orthorhombic BiInSe (space group Pnma, No. 62) was studied in HSE06, where its calculated least direct gap equals 1.14 eV.
Within r²SCAN+rVV10, monoclinic CrIn31Sn16Se16 (space group P2, No. 3) (remark: the magnetic order is undecided) is found to have a magnetic moment of 0.00 μB/atom.
Within r²SCAN+rVV10, tetragonal MgCdZn2Se4 (space group I-42m, No. 121) (remark: no self-trapped carrier was found) is found to have a hole self-trapping energy of 0.00 eV.
Within an estimate of Ce³⁺'s light (r²SCAN+U ΔSCF and a learned potential's force constants), monoclinic SrAlSiN3 (space group Cc, No. 9) is found to have an estimated Stokes shift of Ce³⁺ of 0.53 eV and an estimated width of each of Ce³⁺'s two emission bands at 300 K of 288 meV.
Within r²SCAN+U, Cr2Te4O11 (space group P21/c) is found to have a largest atomic moment of 2.41 μB, a magnetisation of 0.00 T and a lead of parallel spins over the best other order of -2 meV per magnetic atom.
GdBrF2 (space group R-3m) was studied in r2SCAN, where its formation energy equals -3.66 eV/atom.
SnSb2Te4 (space group R-3m) was studied in vdW-DF-cx, where its density equals 6.52 g/cm³ and its energy above competing phases equals 2 meV/atom. As measured, SnSb2Te4 (R-3m) has a density of 6.493 g/cm³ (trigonal, calculated from lattice parameters).
Within r2SCAN, Zn3BeS4 (space group I-42m) is found to have a volume of 18.1 Å³/atom.
Within r2SCAN, the (110) surface plane of tetragonal RuTaO4 (space group I41md, No. 109) is found to have a work function of 6.28 eV.
The (-111) surface of Ba8Sr7Bi8In8ZrO48 (space group P1) was studied in r2SCAN, where its surface energy equals 1.05 J/m2.
Within r²SCAN+rVV10, orthorhombic AgZnGaTe3 (space group C2221, No. 20) is found to have a formation energy of -0.37 eV/atom.
Within r2SCAN, monoclinic Mg2PN3 (space group Cc, No. 9) is found to have a formation energy of -1.04 eV/atom.
The (001) surface plane of tetragonal SrRuO4 (space group I41/a, No. 88) was studied in r2SCAN, where its ionization potential equals 5.36 eV.
Within r2SCAN, the (100) surface plane of orthorhombic NbNi4 (space group Imma, No. 74) (non-spin-polarized) is found to have a surface energy of 2.50 J/m2.
Within r2SCAN, the (0001) surface of Zr10Ga3Sb3 (space group P-62m) is found to have a surface energy of 1.51 J/m2.
orthorhombic Te2SO7 (space group Pmn21, No. 31) (scheme: MBD, parts: layers) was studied in HSE06+TS (on r²SCAN+rVV10's structures), where its exfoliation energy in HSE06+TS equals 40.5 meV/Å².